DFT results

Ta$_{2}$HfC$_{3}$ (space group Cmmm)
functional: GGA-PBEsol
average volume per atom: 11.3 A^3/atom

ZrNbTa2Si2 (space group Amm2), at 6 GPa
functional: r²SCAN
average volume per atom: 16.6 A^3/atom

Ta2AsP (space group Imm2)
functional: PET-MAD-S 1.6 (machine-learned potential)
average volume per atom: 16.5 A^3/atom

Ru$_{3}$Mo$_{2}$ (space group R$\bar{3}$m), -1% biaxial strain in the (10-10) plane
functional: SevenNet-0 (machine-learned potential)
average volume per atom: 14.7 A^3/atom

CoSc$_{3}$C$_{4}$ (space group Immm), +1.5% biaxial strain in the (001) plane
functional: PET-MAD-S 1.6 (machine-learned potential)
average volume per atom: 11.2 A^3/atom
lab value: unstrained CoSc3C4 (Immm): volume = 11.11 Å³/atom (293 K, diffraction)

Ta$_{2}$NaKO$_{6}$ (space group P4/mmm)
functional: r²SCAN
average volume per atom: 12.5 A^3/atom

In$_{6}$AgNi$_{3}$ (space group P3m1), -3.6% biaxial strain in the (11-20) plane
functional: PET-MAD-S 1.6 (machine-learned potential)
average volume per atom: 17.9 A^3/atom

Te (space group C2/m)
functional: GGA-PBE
average volume per atom: 33.0 A^3/atom
lab value: Te (P3121): volume = 34.00 Å³/atom (diffraction)

PtCo (space group Pm$\bar{3}$m)
functional: GGA-PBE
average volume per atom: 13.7 A^3/atom
lab value: PtCo (P4/mmm): volume = 13.34 Å³/atom (diffraction)

BaSr2Ti3O9 (space group P-3m1), +0.75% biaxial strain in the (0001) plane
functional: GGA-PBEsol
average volume per atom: 12.2 A^3/atom

NiPtCo$_{2}$ (space group Cmmm), -0.75% uniaxial strain along [001]
functional: PET-OMat-S (machine-learned potential)
average volume per atom: 12.2 A^3/atom

PSb (space group R3m)
functional: PBE+D3+SOC
average volume per atom: 23.1 A^3/atom